crystal	symmetry	system	functional	remark	result	measured
Sr2FeRhO6	#148	-	r2SCAN+U	without LO-TO splitting	maximum zone-center phonon frequency (no LO-TO splitting) 733 1/cm	-
In3AsSe2S	#31	-	r2SCAN+rVV10 and r2SCAN	-	vibrational frequency with the highest IR intensity 249 1/cm; intensity of the strongest IR band 273 km/mol; combined IR intensity of all vibrational modes 1655 km/mol; highest longitudinal-optic (LO) polar mode frequency 320 1/cm	-
Sr6Bi2O11	P1	-	r²SCAN	-	longitudinal e_max 0.20 C m⁻²; maximum longitudinal piezoelectric coefficient d_33* 2.1 pC/N; max. piezo charge constant d (shear mode) 3.2 pC/N; abs(d_h) 0.2 pC/N; largest longitudinal piezoelectric voltage constant 17.1 mV m/N; largest electromechanical coupling k_t² 0.2 %	-
CaAgPO4	Cmcm	-	r²SCAN	-	V/N 12.8 Å³ per atom	-
LaSn2	#65	-	r²SCAN	-	La RMS displacement per axis at 0 K 0.036 Å; Sn RMS displacement per axis at 0 K 0.043 Å	-
SiSe	#36	-	r2SCAN and r2SCAN+rVV10	signs depend on the cell's orientation	ionic contribution to the clamped EO tensor element r33 25.8 pm/V; ionic contribution to the clamped EO tensor element r23 4.18 pm/V; ionic contribution to the clamped EO tensor element r51 -0.17 pm/V; ionic contribution to the clamped EO tensor element r13 -0.38 pm/V; ionic contribution to the clamped EO tensor element r42 0.24 pm/V	-
LaF3	#185	-	r²SCAN	-	La–F nearest-neighbor distance 2.40 Å	-
Ta2AlC MAX phase	P63/mmc	-	r²SCAN	-	V/N 14.3 Å³ per atom	-
FeSc(AsO4)2	I-4m2	-	r2SCAN+U	-	c_v at 298 K 0.574 J/g·K	-
BeSO4	#82	-	r²SCAN	-	distance to the convex hull 0.0 meV per atom; E_coh 5.00 eV atom⁻¹; volumetric mass density 2.50 g/cc	density 2.4 g/cm³ (298 K)
SrSiF6	#166	300 K	r²SCAN	-	median free path ℓ of the phonons that carry heat 4.7 nm; κ-weighted median phonon speed 2.5 km s⁻¹; median relaxation time of heat-carrying phonons 1.6 ps	-
CrB-type WB	-	-	r²SCAN	-	mean CLTE (100 K) 2.8 10⁻⁶/K; mean CLTE (200 K) 4.5 10⁻⁶/K; mean CLTE (300 K) 5.6 10⁻⁶/K; mean CLTE (400 K) 6.2 10⁻⁶/K; mean CLTE (500 K) 6.5 10⁻⁶/K; mean CLTE (700 K) 6.9 10⁻⁶/K	WB (I41/amd): linear thermal expansion coefficient 6.9 10⁻⁶/K (ceramic)
low-cristobalite AlPO4	#20	-	r²SCAN	-	phonon frequency ω of the mode with the highest Raman intensity 277 1/cm; strongest Raman peak area as % of total spectral area 23; scattering efficiency of the strongest Raman-active phonon 16 ×10⁻⁹ per cm per sr; total Raman scattering efficiency 69 ×10⁻⁹ per cm per sr; average electronic contribution to the dielectric constant 2.14	AlPO4 (P3221): electronic permittivity 2.32 (in the basal plane, optical value quoted from Weber's handbook)
EuHfS3	Pnma	at 300 K	r²SCAN	-	a-axis lattice thermal conductivity 2.8 W/m-K; lattice thermal conductivity along the b axis 2.3 W/m-K; κ_lat (c axis) 2.2 W/m-K	-
BiAl2S4	#126	300 K	r²SCAN	-	median velocity of phonons carrying heat along the best-conducting direction 2.4 km s⁻¹; τ_median of heat carriers along the axis of largest κ 10 ps	-
CsPO2F2	Pnma	-	r²SCAN	-	average phonon frequency of the Cs atoms 58 1/cm; average phonon frequency of the P atoms 627 1/cm; average phonon frequency of the O atoms 474 1/cm; average phonon frequency of the F atoms 327 1/cm	-
Sr2SnS3F2	#62	-	r²SCAN	-	Sn–S nearest-neighbor distance 2.35 Å; Sr–F nearest-neighbor distance 2.52 Å	-
ThGeS	I4/mmm	-	HSE06 + SOC	-	intrinsic electrical conductivity divided by the relaxation time at 300 K 420 ×10¹⁸ per Ω m s; intrinsic electrical conductivity divided by the relaxation time at 600 K 400 ×10¹⁸ per Ω m s; intrinsic electrical conductivity divided by the relaxation time at 900 K 380 ×10¹⁸ per Ω m s	-
tetragonal SrTiO3	-	-	r²SCAN	has imaginary modes	ε_∞ 5.65; refractive index 2.38; n_max − n_min 0.003; electronic zero-frequency reflectivity R(0) 0.166; electronic part of the polarisability (α_el) 8.64 Å³ per formula unit; highest longitudinal-optic (LO) polar mode frequency 767 1/cm	SrTiO3 (cubic, Pm-3m): refractive index 2.41 (mean index); SrTiO3 (perovskite, Pm-3m): electronic permittivity 5.2; SrTiO3 (phase not stated): size of the birefringence 0.0024 (single crystal, fully 18O-substituted, approximate low-temperature maximum, under 1.40 kV/cm along [110], rotating analyzer)
ordered In0.5Al0.5CrO3	#146	-	r2SCAN+U	-	maximum phonon wavenumber 712 1/cm; highest LO phonon frequency at Γ 705 1/cm; first moment of the normalized phonon density of states 415 1/cm; Debye temperature from the mean lattice vibrational frequency 796 K; widest gap in the phonon density of states 16 1/cm; zero-point vibrational energy 77.1 meV per atom	-
PuO2	Fm-3m	-	r²SCAN	-	net magnetization 0.00 μB/atom	-
K2PdAs2	#63	-	HSE06 + SOC	-	intrinsic S at 900 K 30 uV/K	-
Zn3TeS2	#9	n-type conduction	HSE06 + SOC	-	maximum power factor divided by relaxation time at 300 K 1.7 ×10¹⁰ W/(m K² s); maximum power factor divided by relaxation time at 600 K 4.5 ×10¹⁰ W/(m K² s); maximum power factor divided by relaxation time at 900 K 8.1 ×10¹⁰ W/(m K² s)	-
SrPdIn4	Cmcm	-	r²SCAN	-	maximum phonon wavenumber 182 1/cm; first moment of the normalized phonon density of states 99 1/cm; Debye temperature from the mean lattice vibrational frequency 191 K; widest gap in the phonon density of states 0 1/cm; zero-point vibrational energy 18.5 meV per atom; c_v at 298 K 0.224 J/g·K	-
BaCaTiO4	#11	-	HSE06	-	ε_∞ 3.21; refractive index 1.79; n_max − n_min 0.059; electronic zero-frequency reflectivity R(0) 0.081; electronic part of the polarisability (α_el) 11.9 Å³ per formula unit	-
CaAu2SnSe4	#23	-	HSE06 + SOC	-	thermoelectric power of the undoped crystal parallel to the a axis at 900 K -684 uV/K; Seebeck coefficient S_b of the undoped material at 900 K 42 uV/K; Seebeck coefficient S_c of the undoped material at 900 K 432 uV/K	-
PbTi3O7	#11	free holes	HSE06 + SOC	-	Seebeck coefficient α for a doping density of 1e+18/cm³ at 300 K 641 uV/K; Seebeck coefficient α for a doping density of 1e+19/cm³ at 300 K 442 uV/K; Seebeck coefficient α for a doping density of 1e+20/cm³ at 300 K 246 uV/K; Seebeck coefficient α for a doping density of 1e+21/cm³ at 300 K 67 uV/K	-
BaSrMgBi2	#36	-	r2SCAN+rVV10	-	r.m.s. amplitude of vibration of magnesium parallel to the a axis at 298 K 0.109 Å; √⟨u_b²⟩ of Mg at 298 K 0.120 Å; rms vibrational amplitude of magnesium in the c direction at 298 K 0.138 Å; r.m.s. amplitude of vibration of bismuth parallel to the a axis at 298 K 0.097 Å; √⟨u_b²⟩ of Bi at 298 K 0.109 Å; rms vibrational amplitude of bismuth in the c direction at 298 K 0.133 Å	-
RhF3	#227	-	r²SCAN	without LO-TO splitting	maximum zone-center phonon frequency (no LO-TO splitting) 590 1/cm	-
Ag5In2F12	C2/m	-	r²SCAN	-	ΔH_f -1.84 eV atom⁻¹	-
HgCd2O3	#44	n-type conduction	HSE06 + SOC	-	maximum power factor per unit relaxation time (PF/τ) for Seebeck magnitudes ≥ 100 μV/K at 600 K 2.7 ×10¹⁰ W/(m K² s); maximum power factor per unit relaxation time (PF/τ) for Seebeck magnitudes ≥ 100 μV/K at 900 K 5.7 ×10¹⁰ W/(m K² s)	-
Y3BiO3	#12	n-type conduction	r2SCAN + SOC	The undoped crystal's own electrons and holes change the coefficient by 10 μV/K or more up to 10¹⁹ per cm³ at 600 K and up to 10²⁰ at 900 K, and the second set's often at heavier doping and lower temperature too. Those values, of which some even have their sign reversed, hang on the gap, and on giving electrons and holes the same relaxation time. r2SCAN usually makes a gap too narrow. HSE06 gives these bands a gap of 0.70 eV	Seebeck coefficient α for a doping density of 1e+18/cm³ at 300 K -664 uV/K; Seebeck coefficient α for a doping density of 1e+19/cm³ at 300 K -468 uV/K; Seebeck coefficient α for a doping density of 1e+20/cm³ at 300 K -273 uV/K; Seebeck coefficient α for a doping density of 1e+21/cm³ at 300 K -97 uV/K	-